Calculated properties

At the r2SCAN level, RaLi2SiS4 (#121) shows a min. optical phonon freq. at Γ (imag. as negative) of 81.74 1/cm, an average high-frequency dielectric constant of 4.185, a zero-frequency electronic refractive index (directional average) of 2.046 and an optical birefringence (extraordinary minus ordinary) of 0.018.
At the PET-MAD-S 1.6 (machine-learned potential) level, Sc3K3Se2STe3 (#8) shows a polycrystalline transverse sound velocity of 2.615 km s⁻¹ and an elastic Debye temperature θD of 281.6 K.
According to PBEsol, Ga2AgAsTe2 (#119) has a min. optical phonon freq. at Γ (imag. as negative) of 30.29 1/cm.
At the LDA level, CaTlInBr2Cl2 (Cm) (remark: doubtful: it includes the strain energy of another functional's geometry) shows an alloy formation enthalpy from the Cm parent compounds CaTlInBr4 and CaTlInCl4 of 3.229 meV atom⁻¹.
At the r2SCAN+D3(BJ)-ATM level, wurtzite CdS (#186) (-1% uniaxial strain parallel to [0001]) shows a strain-induced change in total energy of 0.487 meV atom⁻¹ and a longitudinal stress in uniaxial tension (+) or compression (−) of -0.613 GPa.
According to LDA, Ge3S4Te2 (#156) has an electronic DOS in a window of about ±0.2 eV centered on the Fermi energy of 0.437 states/eV per atom.
Experiment gives Ta2Sr2O7 (Cmc21) a volume of 13.84 Å³/atom (diffraction). At the r2SCAN+SOC level, Ta2Sr2O7 (#63) shows a volume of 14 Å^3/atom.
At the rVV10 level, Nb2O2IBr3 (#1) (+1% uniaxial strain parallel to [010]) shows a strain-induced change in total energy of 0.645 meV atom⁻¹ and a longitudinal stress in uniaxial tension (+) or compression (−) of 0.849 GPa.
At the SCAN+rVV10 level, AlIrF6 (#148) shows a conduction-band effective mass of 3.54 mₑ.
According to GLLB-SC, Mg2PbSiP4 (I-4) has a harmonic mean of the directional hole effective masses of 0.394 mₑ.
According to LDA, PtHfS4 (#164) (biaxially strained by -2% in the (0001) plane) has a strain-induced change in total energy of 10.22 meV atom⁻¹ and a half-trace of the in-plane stress tensor (compression negative) of -4.359 GPa.
According to AM05, VNbTaSi6 (#3) has a calculated VBM–CBM gap of 0.0 eV.
At the r2SCAN level, NiCoGeSi3 (#160) (+0.8% uniaxial strain parallel to [0001]) shows a unit cell dimension a of 3.806 Å, a lattice constant c of 18.96 Å, a ρ_calc of 5.750 g/cm³, a mean nearest-neighbour distance of 2.309 Å, a shortest center-to-vertex distance in the Ni coordination polyhedron of 2.349 Å and a longest center-to-vertex distance in the Ni coordination polyhedron of 2.497 Å.
According to HSE12, TaZrTiSe6 (#156) (biaxially strained by +1.5% in the (0001) plane) has a calculated VBM–CBM gap of 0.0 eV.
At the r2SCAN level, B3AsPSb (#8) (remark: doubtful) shows an average high-frequency dielectric constant of 9.915 and a zero-frequency electronic refractive index (directional average) of 3.149.
According to PBEsol, PtZrSi (#62) has an E_form of -1.2 eV/atom.
At the r2SCAN level, MoCoF6 (#148) (remark: not the ground state) shows a net magnetization of 0.6 Bohr magnetons per atom.
According to PET-MAD-S 1.6 (machine-learned potential), Ag2B (Pnnm) (on the lattice of Pd2B) has a highest Γ-point phonon frequency of the simulation cell of 648.9 1/cm.
At the M06-SX level, B2 InPd (biaxially strained by +2% in the (111) plane) shows an electronic DOS in a window of about ±0.2 eV centered on the Fermi energy of 0.236 states/eV per atom, a mean Fermi velocity ⟨vF⟩ of 15.20 10⁵ m/s, a strain-induced change in total energy of 6.885 meV atom⁻¹ and a half-trace of the in-plane stress tensor (compression negative) of 3.799 GPa.
According to PBEsol+SOC, La2GaSn (Amm2) (on the lattice of Sr2GaSn) has a calculated VBM–CBM gap of 0.0 eV.
At the LDA level, ZnMn3Te4 (R3m) (remark: not the ground state) shows a largest atomic spin magnetic moment of 4.212 μB.
According to PET-OMAD-S (machine-learned potential), Sc3Ir2Cu (P4/mmm) has a bulk modulus K of 129 GPa.
At the r2SCAN+D3(BJ) level, AgGeSeS2 (#12) (biaxially strained by +3% in the (001) plane) shows a unit cell dimension a of 13.51 Å, a b lattice parameter of 3.647 Å, a lattice constant c of 9.618 Å, a ρ_calc of 4.553 g/cm³, a mean nearest-neighbour distance of 2.311 Å and a shortest center-to-vertex distance in the Ag coordination polyhedron of 2.496 Å.
According to PET-OMat-S (machine-learned potential), Cu3MnNi4 (#42) has an elastic Debye temperature θD of 414.0 K.
At the HSE06 level, PbSrSe2 (#166) (in the unit cell of CaPbSe2) shows a calculated VBM–CBM gap of 2.1 eV.
At the PET-MAD-S 1.6 (machine-learned potential) level, SnRuNb6 (#200) shows a min. optical phonon freq. at Γ (imag. as negative) of 86.07 1/cm.
According to PBEsol+DMFT, AlLaNi2As2 (P-3m1) has a largest long-lived d-shell local moment in the paramagnetic state of 0.000 μB, a highest instantaneous on-site magnetic moment of the d electrons of 0.936 μB and a quasiparticle mass enhancement 1/Z of 1.080.
According to PBEsol, tetragonal scheelite BiVO4 (I41/a) (+1.5% biaxial strain in the (110) plane) has a calculated VBM–CBM gap of 2.2 eV.
According to r2SCAN, Lu2S2Te (#71) (remark: doubtful) has an average κL at 300 K of 5.365 W/m·K and a Tr(κL)/3 at 300 K with zero isotopic mass variance of 5.403 W/m·K.
At the PBEsol level, AlIn4P4Sb (#44) shows an isotropic shear modulus μ (Hill approximation) of 30.12 GPa, a Young's modulus (Voigt–Reuss–Hill average) of 78.14 GPa, an isotropic Poisson ratio (VRH) of 0.297, an empirically estimated Vickers hardness of 4.549 GPa and a longitudinal wave velocity of the polycrystalline aggregate of 4.714 km s⁻¹.
According to HSE12s+SOC, WSO2 (#65) has a volume of 18 Å^3/atom.
At the SevenNet-0 (machine-learned potential) level, AgNaSn2Cl6 (R3) shows a volume of 30 Å^3/atom.